First-principles data

NaZr4Se5 (space group R3m)
functional: r²SCAN
lead of parallel spins over the best other order: 0.0 meV per magnetic atom

KHf3Sb2 (space group P4/mmm)
functional: r2SCAN+rVV10
energy of formation: -0.54 eV per atom

RhF2 (space group P21/c)
functional: r²SCAN
net moment: 0.00 μB per atom

Er4Pt3 (space group R-3m)
functional: r²SCAN
remark: 4f moments left out
net moment: 0.00 μB per atom

LaNi2Ge2 (space group I4/mmm), (103) surface, no spin
functional: r2SCAN+rVV10
surface energy: 1.28 J/m²

ThAu2Cd (space group Fm-3m)
functional: r²SCAN
net moment: 0.00 μB per atom

AlGaP2 (thickness 1.15 um, dopant conc. 1E+15 cm-3)
functional: PBEsol
energy above the binaries: 4.2 meV per atom

ThNH (space group R-3m)
functional: r2SCAN+rVV10
volume: 15.1 Å³ per atom

Cs2CdO2 (space group I4/mmm)
functional: r2SCAN+rVV10
energy of formation: -1.24 eV per atom

Ge, doped with 10^20 cm⁻³ B and 10^18.8 cm⁻³ P, grown at 900 °C
functional: VASP (PBEsol with hybrid band edges)
log10 of the holes per cm³: 19.97
log10 of the solubility per cm³: 17.64
supersaturation: 0.507 eV

BaCu3Zn2 (space group P6/mmm), (0001) slab
functional: r²SCAN
surface energy: 0.89 J/m²

NaSrBi2O6 (space group Pmc21)
functional: PBEsol
volume: 14.3 Å³ per atom

ThIrSi3 (space group I4mm)
functional: r²SCAN
energy of formation: -0.86 eV per atom

F–Si(O)–O–Si–CH3 dimer under +0.5% strain
functional: PBE
strain and crowding energy: 0.54 eV per dimer
ionisation energy: 5.16 eV

Pt on Os(0001) at −2% strain and 285 °C
functional: RPBE harmonic vibrations
M-CO stretch of atop CO: 452 cm⁻¹

TaRhGe (space group Pnma)
functional: r²SCAN
energy of formation: -0.59 eV per atom

RbScTe2 (space group R-3m), start: r²SCAN
functional: G0W0@r2SCAN
least direct gap by G0W0 from r2SCAN: 2.78 eV
excess of the least direct gap over the band gap by G0W0 from r2SCAN: 0.62 eV

NiAs-type VS (space group P63/mmc), no spin
functional: r2SCAN+rVV10
volume: 13.1 Å³ per atom
measured: VS (P63/mmc): volume = 14.21 Å³/atom (diffraction)

Cs3GdO3 (space group C2/m)
functional: r²SCAN
energy of formation: -2.05 eV per atom

PbZnF6 (space group R-3)
functional: HSE06
calculated least direct gap: 4.13 eV

MgBeTe2 (space group I-42d)
functional: r2SCAN+rVV10
energy of formation: -0.71 eV per atom

RbInCl2F2 (space group P4/mmm)
functional: r2SCAN+rVV10
hole mass in the heaviest direction: 2.64 mₑ
holes' distance to the next band at their edge: 0.51 eV
electrons' least distance to the next band, among the states near their edge: 2.94 eV
holes' least distance to the next band, among the states near their edge: 0.25 eV
distance from the electrons' edge to the other spin's: 0.00 eV
distance from the holes' edge to the other spin's: 0.00 eV

La2C2Cl (space group C2/m)
functional: r2SCAN+rVV10
energy of formation: -1.13 eV per atom

crystal of GaP grown at anion share 0.5 and a temperature of 900 °C, with zinc doping of 10^18.5 per cm³
functional: HSE (33% exact exchange) defect calculations
acceptor level: 0.0474 eV

Zn2Ga2S5 (space group C2)
functional: HSE06
calculated band gap: 3.38 eV

YNb2CN2 (space group P-3m1), (01-12) surface
functional: PBE
surface energy: 1.20 J/m²

RbKCuP (space group Pnma)
functional: r2SCAN+rVV10
energy of formation: -0.41 eV per atom

FeOBr (space group Pmmn)
functional: r2SCAN+rVV10
volume: 17.8 Å³ per atom

LuSeF (space group Cmcm), (010) slab
functional: r2SCAN+rVV10
ionization potential: 5.42 eV

LaBi2O4I (space group P4/mmm)
functional: HSE06
calculated band gap: 2.05 eV

K2Pt(NO2)3Cl3 (space group P21/m), (011) surface
functional: r2SCAN+rVV10
semilocal electron affinity: 3.84 eV
semilocal ionisation energy: 6.95 eV

LuMg3 (space group P4/nmm)
functional: r²SCAN
energy of formation: -0.03 eV per atom